DFT results

## Mn2O3 (R-3)
r2SCAN+U results
V/N: 10.3 Å^3/atom
experimental value: Mn2O3 (Ia-3): volume = 10.45 Å³/atom (diffraction)

## CaTlF5 (C2/c, no. 15)
r2SCAN+rVV10 results
V/N: 17.0 Å^3/atom

## GaSr3Sb3 (C2/m, no. 12), NSP calculation
DFT (r2SCAN) results
V/N: 35.2 Å^3/atom
experimental value: GaSr3Sb3 (P21/c): volume = 33.64 Å³/atom (diffraction)

## PtLa2O5 (P21/c, no. 14)
DFT (r2SCAN) results
V/N: 13.5 Å^3/atom

## Mo2ThInN5 (P21/m, no. 11)
DFT (r2SCAN) results
V/N: 15.4 Å^3/atom

## CoFeMn2 (P4/mmm, no. 123)
DFT (r2SCAN) results
V/N: 12.1 Å^3/atom

## VTb3 (P4/mmm, no. 123)
DFT (r2SCAN) results
V/N: 27.7 Å^3/atom

## ScPtTmO5 (P3m1, no. 156)
DFT (r2SCAN) results
V/N: 11.9 Å^3/atom

## Ni4Mn12TaTi3Zr4 (R3, no. 146)
DFT (r2SCAN) results
V/N: 14.9 Å^3/atom

## AlFe2S4 (R3m, no. 160)
DFT (r2SCAN) results
V/N: 17.8 Å^3/atom

## ordered ZnSe0.875S0.125 (C2, no. 5)
hybrid DFT (HSE06) results
V/N: 22.7 Å^3/atom

## In2Pt (Fm-3m, no. 225)
DFT (r2SCAN) results
V/N: 21.9 Å^3/atom
experimental value: volume = 21.48 Å³/atom (diffraction)